First-principles data

crystal; symmetry; case; method; remark; result; measured
Cr3Fe; P6_3/mmc; -; optPBE-vdW; -; density of states within about 0.2 eV of the Fermi energy 1.950 states/eV per atom; -
CrTi2HfN4; Cmmm; +1% uniaxial deformation along [010]; WC; -; "density of states within about 0.2 eV of the Fermi energy 0.423 states/eV per atom; spin polarization around the Fermi energy -11.38 %; largest on-site spin moment 1.478 μB"; -
Y4AlSb5; I4/m; on the lattice of Y4ScSb5; mBEEF; -; density of states within about 0.2 eV of the Fermi energy 0.277 states/eV per atom; -
NiAuSn4; P4/mmm; with the lattice vectors of NiAuIn4; DFT-r2SCAN; -; density of states within about 0.2 eV of the Fermi energy 0.371 states/eV per atom; -
HfGe2; Cmcm; -; M06-SX; -; density of states within about 0.2 eV of the Fermi energy 0.210 states/eV per atom; -
CaInSn; P6_3/mmc; at a pressure of 1 GPa; DFT (LDA); -; density of states within about 0.2 eV of the Fermi energy 0.350 states/eV per atom; -
ordered GaAsSe1.5Te1.5; P2/m; -; DFT-PBEsol; -; density of states within about 0.2 eV of the Fermi energy 0.315 states/eV per atom; -
ordered AlP0.2As0.8; R-3m; +3.6% uniaxial deformation along [0001]; MVS; -; density of states within about 0.2 eV of the Fermi energy 0.252 states/eV per atom; -
Zr5Fe; C2/m; -; vdW-DF-C09; -; density of states within about 0.2 eV of the Fermi energy 1.157 states/eV per atom; -
NaFeF3; Cmcm; +1% uniaxial deformation along [010]; DFT (LDA); -; "density of states within about 0.2 eV of the Fermi energy 0.714 states/eV per atom; spin polarization around the Fermi energy -100 %; largest on-site spin moment 3.594 μB; energy relative to the unstrained structure 0.079 meV/atom; uniaxial stress (tension positive) 0.665 GPa"; unstrained NaFeF3 (Pnma): ordered moment 4.246 μB (for Fe, 2 K, neutron powder diffraction)
AgZnBi; C2/m; -; TM; -; density of states within about 0.2 eV of the Fermi energy 0.267 states/eV per atom; -
Cr6CSe2; C2/m; -; DFT-r2SCAN; -; density of states within about 0.2 eV of the Fermi energy 0.777 states/eV per atom; -
hcp Al; -; under +5.4% shear between [0001] and [11-20]; GW (G0W0 from PBEsol); -; "density of states within about 0.2 eV of the Fermi energy 0.408 states/eV per atom; ⟨vF⟩ 14.14 10⁵ m/s"; -
LaPd; Cmcm; -; DFT-r2SCAN; -; "density of states within about 0.2 eV of the Fermi energy 0.744 states/eV per atom; ⟨vF⟩ 4.934 10⁵ m/s"; -
Ti2NbSb; Ama2; -1.5% (001) biaxial strain; LAK; -; density of states within about 0.2 eV of the Fermi energy 1.160 states/eV per atom; -
NiCu; Pm-3m; -; mBEEF; -; "density of states within about 0.2 eV of the Fermi energy 0.842 states/eV per atom; ⟨vF⟩ 3.344 10⁵ m/s; spin polarization around the Fermi energy -65.52 %; largest on-site spin moment 0.414 μB"; -
Au3Mg; I4/mmm; +1% uniaxial strain along [001]; DFT-PBEsol; -; "density of states within about 0.2 eV of the Fermi energy 0.301 states/eV per atom; ⟨vF⟩ 11.15 10⁵ m/s; energy relative to the unstrained structure 0.299 meV/atom; uniaxial stress (tension positive) 0.619 GPa"; -
PdCuZn4; C2/m; -; BEEF-vdW; -; density of states within about 0.2 eV of the Fermi energy 0.284 states/eV per atom; -
Nb3Zr2W3; Immm; with the lattice vectors of Nb3V2W3; DFT-HSE06; -; density of states within about 0.2 eV of the Fermi energy 0.701 states/eV per atom; -
HfFeSi; P4/nmm; -; DFT-PBEsol; -; "density of states within about 0.2 eV of the Fermi energy 0.633 states/eV per atom; VRH shear modulus G 89.62 GPa; Young's modulus E in the Hill approximation 229.0 GPa; elastic stiffness c11 264.8 GPa; elastic stiffness c12 97.70 GPa; elastic stiffness c13 137.9 GPa"; -
W3Si2; P4/mbm; +2% (001) biaxial strain; optB86b-vdW; -; density of states within about 0.2 eV of the Fermi energy 0.539 states/eV per atom; -
Ru3Co; Immm; on the lattice of Fe3Co; DFT-PBEsol; -; "density of states within about 0.2 eV of the Fermi energy 1.407 states/eV per atom; ⟨vF⟩ 2.606 10⁵ m/s; spin polarization around the Fermi energy -36.61 %; largest on-site spin moment 0.721 μB"; -
Mo3Co2Cu3; R32; -; DFT-r2SCAN; doubtful: a missing or small moment may come from starting with too little spin, or none; "density of states within about 0.2 eV of the Fermi energy 0.955 states/eV per atom; VRH shear modulus G 59.49 GPa; Young's modulus E in the Hill approximation 162.9 GPa; elastic stiffness c11 284.6 GPa; elastic stiffness c12 161.4 GPa; elastic stiffness c13 166.9 GPa"; -
MoRh8; I4/mmm; -1% biaxial strain in the (001) plane; MS-B86bl; -; density of states within about 0.2 eV of the Fermi energy 0.932 states/eV per atom; -